Calculated properties

Within r2SCAN, Sn4Cu4PdNi7 (Pmmm) is found to have a formation enthalpy of -0.07 eV atom⁻¹.
Within r2SCAN, a (0001)-oriented surface of cobalt (Co) (P6/mmm) (d_slab = 10.4 Å) is found to have a calculated bandgap of 0.00 eV. In experiments on bulk Co (P63/mmc), the band gap is 0 eV (a metal, no gap).
Within PBEsol, a Cd(In) center in InPd2Ce2 (P4/mbm) (site fraction 1/6) is found to have a spin polarization near EF of 23.38 % and a maximum local spin moment of 0.256 μB.
Within WC, a slab cut parallel to the (100) plane of TlHBr2 (around 7 Å in thickness, indices relative to the ordered structure's axes, outermost Br exchanged for I) is found to have an E_vac − E_CBM of 3.25 eV.
Ga3PdCa3Ge2(10-10) surface (P-62m) (d_slab = 17.9 Å) was studied in r2SCAN, where its specific surface energy equals 1.00 J m-2.
The (010) surface of CaNi2In2 (C2/m) (7.9 Å film) was studied in PBEsol, where its specific surface energy equals 1.13 J m-2.
AlCo3Hf2(10-10) surface (P63/mmc) (d_slab = 4.3 Å) was studied in HSE06, where its calculated bandgap equals 0.00 eV.
Within HSE06, BiUTe (P4/nmm) is found to have a density of states within about 0.2 eV of the Fermi energy of 0.227 states/eV per atom, a spin polarization near EF of 49.69 % and a maximum local spin moment of 2.729 μB.
A Cu(Mg) center in barium magnesium fluoride (BaMgF4) (Cmc21) (site fraction 1/4) was studied in r2SCAN (remark: doubtful), where its calculated max. energy gap near EF equals 3.815 eV. Experimentally, undoped BaMgF4 (Cmc21) has an optical gap of 9.5 eV (absorption onset from transmission and excitation spectra).
Au2YMg2(1 0 0) surface (I4/mmm) (d_slab = 6.1 Å) was studied in r2SCAN+SOC, where its work function φ equals 3.63 eV.
Within PET-OMat-S+D3(BJ) (machine-learned potential), a Se(S)^{0} center (site 2 of 2) in Mo2S2SeTe (P-6m2) (36-site supercell, all Δμ = 0 relative to the elemental phases) is found to have a defect formation energy of 0.38 eV.
SnPtY(10-10) surface (P-62m) (d_slab = 12.9 Å) was studied in r2SCAN, where its density of states within about 0.2 eV of the Fermi energy equals 0.493 states/eV per atom.
A slab cut parallel to the (001) plane of potassium manganate(VII) (KMnO4) (with a thickness of about 11 Å) was studied in PBEsol, where its calculated bandgap equals 1.98 eV.
A Si(Sb) center (next to 1 Al, 1 Ga and 2 In) in AlGaInSb3 (Cm) (site fraction 1/18) was studied in r2SCAN, where its a-axis lattice constant equals 14.66 angstrom, its b-axis lattice constant equals 4.408 angstrom, its lattice parameter c equals 6.279 angstrom, its average bond length at the dopant site (4 nearest neighbors) equals 2.515 angstrom and its relative variation of the volume per atom equals -1.462 %.
Within PBEsol, HfZr5B3N2 (Cm) is found to have a density of states within about 0.4 eV of the Fermi energy of 0.441 states/eV per atom and an energy of mixing ΔE_mix (reference states: Zr6B3N2 and Hf6B3N2, both in space group C2/m) of -0.041 meV per atom.
Within PBEsol, CoMoP(1 0 0) surface (Pnma) (d_slab = 8.6 Å) is found to have a specific surface energy of 3.29 J m-2.
Within HSEsol, a slab cut parallel to the (10-10) plane of Zr6CO2 (around 15 Å in thickness, indices relative to the ordered structure's axes, outermost O exchanged for S) is found to have a work function φ of 3.36 eV.
ordered Ba0.5Sr0.5Al (Cmcm) was studied in r2SCAN+rVV10 (remark: doubtful: it includes the strain energy of another functional's geometry), where its formation enthalpy equals -0.24 eV atom⁻¹.
Within PBEsol+DMFT, Li substituting for Si in HfNi2Si2 (I4/mmm) (25% Li) is found to have a maximum PM-phase persistent d-shell moment of 0.088 μB and a largest instantaneous d-shell magnetic moment of 0.978 μB.
Bi2SnBa2(1 0 0) surface (Cmc21) (d_slab = 4.7 Å) was studied in r2SCAN, where its specific surface energy equals 0.48 J m-2.
Y3GeTe2(0 1 0) surface (C2/m) (d_slab = 6.3 Å) was studied in r2SCAN, where its work function φ equals 3.35 eV.
Within HISS, a Sb(Bi) center in BiSnAg2Te4 (P2/m) (site fraction 1/4) is found to have a density of states within about 0.4 eV of the Fermi energy of 0.208 states/eV per atom.
CaLa2Ir (R-3m) was studied in HSE06 (remark: doubtful: it includes the strain energy of another functional's geometry), where its formation enthalpy equals -0.48 eV atom⁻¹.
Within rVV10, MoVS3Te (P-6m2) is found to have a density of states within about 0.4 eV of the Fermi energy of 0.391 states/eV per atom, a spin polarization near EF of -28.47 % and a maximum local spin moment of 0.720 μB.
marcasite-type osmium ditelluride(0 1 0) surface (d_slab = 16.0 Å) was studied in MACE-MPA-0 (machine-learned potential), where its specific surface energy equals 0.77 J m-2.
Within HSE06, sodium diselenide (NaSe) (P63/mmc) is found to have a volume of 25.7 Å³/atom.
Zn2Cd2S3Te(11-20) surface (R3m) (d_slab = 6.1 Å) was studied in PET-OMat-S (machine-learned potential), where its specific surface energy equals 0.21 J m-2.
A Hf(Ta) center in WTaTi (P3m1) (site fraction 1/9) was studied in PBEsol, where its density of states within about 0.4 eV of the Fermi energy equals 1.161 states/eV per atom.
Within r2SCAN, a neutral Fr vacancy in Fr2CuF5 (P4/mmm) (32-atom cell) is found to have an avg. 1NN radial relaxation around the defect (+ outward, − inward) of 0.091 angstrom and a max. displacement of host atoms of 0.298 angstrom.
A V(O)^{0} center (site 4 of 5) in NbTaY6O14 (C2/m) (44-site supercell) was studied in HSE06 (remark: doubtful: two programs disagree under PBEsol), where its calculated ε(lowest unoccupied) − ε(highest occupied) equals 1.379 eV and its net spin magnetic moment per cell equals 2 μB.
Within PBEsol, Zn6Cu2Mn(0 1 0) surface (C2/m) (d_slab = 3.8 Å) (remark: not the ground state; doubtful) is found to have a spin polarization near EF of -21.97 %.
Al5Co2Hf(1 0 0) surface (I4/mmm) (d_slab = 3.9 Å) was studied in PET-OMat-S (machine-learned potential), where its specific surface energy equals 1.90 J m-2.